DFT results

Compound  Symmetry  Case  Method  Remark  Result  measured
ordered Ca0.5Sr0.5Au2  #12  -  HISS  -  computed band gap 0.00 eV  -
Nb3N  R-3c  -  HISS  -  volume 14.6 Å³/atom  -
CuPtRhTa  #216  -  hybrid DFT (HSE06)  doubtful: the cell is unstable against strain in DFT  elastic constant C11 96.91 GPa; elastic constant C12 317.1 GPa; elastic constant C44 108.9 GPa  -
AuPd5  #123  -  hybrid DFT (HSE06)  doubtful: it relaxed to a cell whose proportions differ from the given one's by over 8%  density of states within about 0.2 eV of the Fermi level 0.830 states/eV per atom  -
YSr2SbO6  #12  at the lattice parameters of Sr2ScSbO6  G0W0+BSE  -  binding energy of the lowest direct exciton 0.671 eV; refractive index at 589 nm with excitons 1.893  -
ordered LiInSe0.5S1.5  #5  -  optB88-vdW  doubtful: it includes the strain energy of another functional's geometry  energy of formation -1.04 eV/atom  -
Hf2ScB6  #191  -  r2SCAN-L  -  volume 9.9 Å³/atom  -
InAcSe2  #11  -  DFT-PBEsol  without LO-TO splitting  top optical phonon 182 cm-1  -
Al4CuW  #123  -  DFT (r2SCAN)  -  resistivity from phonons at 300 K (in the basal plane) 22.95 μΩ cm; resistivity from phonons at 300 K (along c) 20.60 μΩ cm; electron-phonon coupling constant λ 0.364; electrons' mean free path at 300 K 7.745 nm  -
FeInCu2Se4  #121  -  PET-OMat-S (machine-learned potential)  -  volume 23.3 Å³/atom  -
AuLiO2  #63  -  SevenNet-0 (machine-learned potential)  -  lowest optical phonon at the zone centre (negative if imaginary) -109.6 cm⁻¹  -
ZrSc4N4  #87  -  DFT (r2SCAN)  -  energy of formation -1.91 eV/atom  -
Y2ScInN4  Pmmm  at 10 GPa  hybrid DFT (HSE06)  -  computed smallest direct gap 1.768 eV  -
VCu3S3Se  #160  uniaxially strained by +1.5% along [11-20]  DFT (r2SCAN)  -  lattice constant c 9.177 Å; density 4.300 g/cm³; mean distance to the nearest neighbour 2.247 Å; shortest distance from Cu to its first shell of neighbours 2.273 Å; longest distance from Cu to its first shell of neighbours 2.747 Å; mean transverse strain -0.398 %  -
GeTe  #63  -  r2SCAN+D3(BJ)  without LO-TO splitting  top optical phonon 270 cm-1  GeTe (rhombohedral ferroelectric, R3m): highest zone-centre phonon = 127 cm⁻¹ (Raman scattering)
YMgSiGe2  #156  -  hybrid DFT (HSE06)  -  lowest optical phonon at the zone centre (negative if imaginary) 100.8 cm⁻¹  -
CoGeSi  F-43m  -  hybrid DFT (HSE06)  -  computed band gap 0.00 eV  -
chalcopyrite InCuSe2  -  (110) plane strained biaxially by +2.4%, remaining dimensions unchanged  DFT (r2SCAN)  without LO-TO splitting  top optical phonon 196 cm-1  unstrained InCuSe2 (I-42d): highest zone-centre phonon = 212 cm⁻¹ (unpolarised far-infrared reflectivity)
In2ScN3  #156  (0001)-plane biaxial strain: +1%  MGGAC  -  computed smallest direct gap 1.160 eV  -
GaZn2Y3  #12  -  SOGGA11  -  density of states within about 0.4 eV of the Fermi level 0.725 states/eV per atom  -
CuPt-ordered Ga0.5Al0.5As  -  -  DFT (r2SCAN)  without LO-TO splitting  top optical phonon 364 cm-1  -
Be2Cd2STe3  Pmm2  -  DFT (r2SCAN)  -  hole mass (harmonic mean over directions) 0.322 m_e  -
In2BAlSb4  Pm  -  DFT-PBEsol  -  density of states within about 0.2 eV of the Fermi level 0.099 states/eV per atom  -
MgNi3S4  P-43m  +3% shear strain between [001] and [110]  DFT (LDA)  -  density of states within about 0.2 eV of the Fermi level 0.820 states/eV per atom; energy relative to the unstrained cell 1.123 meV/atom; shear stress 0.742 GPa  -